Simulation summary

Formula & Symmetry & Case & Method & Remark & Electron effective mass m* [m_e] & measured \\
\hline
trigonal Zn4CdMgSe6 & P3m1, #156 & -1.5% [1-100] uniaxial strain & MS-PBEl & - & 0.12 & - \\
HfAl2F8 & C2/m & - & hybrid DFT (HSE06) & doubtful & 5.84 & - \\
cubic ZnKRbTe & F-43m, #216 & in the RbKHgTe lattice & hybrid DFT (HSE06) & - & 0.38 & - \\
Ga2CuAgO4 & P-6m2 & - & DFT (r2SCAN) & - & 0.45 & - \\
trigonal CaGeF6 & P-31c, #163 & - & SCAN & - & 0.68 & - \\
trigonal Bi2LaLi2Na & P-3m1, #164 & - & DFT (r2SCAN) & - & 0.43 & - \\
CsRbPdGe2 & P-6m2 & - & DFT (PBEsol) & - & 0.33 & - \\
orthorhombic Ga3N2P & Cmc2_1, #36 & - & DFT (PBEsol) & - & 0.15 & - \\
MgCN2 & P63/mmc & - & LAK & - & 0.73 & - \\
AgIn4AlSe8 & P-42m & - & MS2 & - & 0.15 & - \\
orthorhombic C6H2Br2N2O & P2_12_12_1, #19 & under an applied pressure of 1 GPa & rVV10 & - & 3.73 & - \\
hexaiodobenzene (C6I6) & - & - & HSE06+D3 & - & 0.63 & - \\
monoclinic C5FeO5 & C2/c, #15 & under an applied pressure of 4 GPa & optB86b-vdW & - & 3.84 & - \\
InGaZnO4 & R3m & - & vdW-DF3-opt2 & - & 0.19 & InGaZnO4 (R-3m): electron mass 0.2 m_e (Seebeck coefficient against carrier density) \\
CaBSbO5 & P3121 & - & LAK & - & 0.51 & - \\
NiPtO4 & P-3m1 & - & optB88-vdW & doubtful: the gap is so narrow that the bands may be inverted & 1.25 & - \\
hexagonal ZrBi2CaO6 & P-6m2, #187 & - & DFT (PBEsol) & - & 0.62 & - \\
tetragonal Pb2HFBr2 & P-4m2, #115 & - & DFT (r2SCAN) & - & 0.37 & - \\
AgAu3Al4O8 & Imm2 & - & DFT (r2SCAN) & - & 0.60 & - \\
Cd3Hg2Se4Te & R3m & - & hybrid DFT (HSE06) & doubtful: the gap is so narrow that the bands may be inverted & 0.04 & - \\
monoclinic Al4PAsBiSb & Pm, #6 & - & DFT (r2SCAN) & - & 0.14 & - \\
trigonal K2Fr4ICl5 & P-3m1, #164 & - & SCAN+rVV10 & - & 0.42 & - \\
rhombohedral Al4CdSb4O & R3m, #160 & - & mTASK & - & 0.19 & - \\
orthorhombic C6H13ClN2 & Cmc2_1, #36 & - & r²SCAN+D3(BJ) & - & 1.41 & - \\